{"compound": "GeSi6C", "space_group": "Amm2, #38", "method": "DFT-r2SCAN", "mean atomic volume [Å3/atom]": 17.7}
{"compound": "PbSnZn2As2Sb2", "space_group": "P1, #1", "method": "DFT-r2SCAN", "mean atomic volume [Å3/atom]": 29.1}
{"compound": "Cs3Rb2AuSbAs", "space_group": "R3m", "method": "DFT-HSE06", "mean atomic volume [Å3/atom]": 41.4}
{"compound": "FeAu2In", "space_group": "Pmmm", "system": "+3% uniaxial strain along [100]", "method": "PET-OMat-S (machine-learned potential)", "mean atomic volume [Å3/atom]": 17.7}
{"compound": "PtNiPdSi2", "space_group": "Pmc2_1, #26", "system": "biaxially strained by -1.2% in the (100) plane", "method": "DFT-r2SCAN", "mean atomic volume [Å3/atom]": 13.2}
{"compound": "TiSeS4", "space_group": "P2/m, #10", "method": "rev-vdW-DF2", "mean atomic volume [Å3/atom]": 20.1}
{"compound": "CuCo3Ti2", "space_group": "R-3m, #166", "method": "DFT-PBEsol", "mean atomic volume [Å3/atom]": 12.1}
{"compound": "C8H10", "space_group": "P2_1/c, #14", "method": "rVV10", "mean atomic volume [Å3/atom]": 8.5, "measured": "volume 9.18 Å³/atom (160 K, diffraction)"}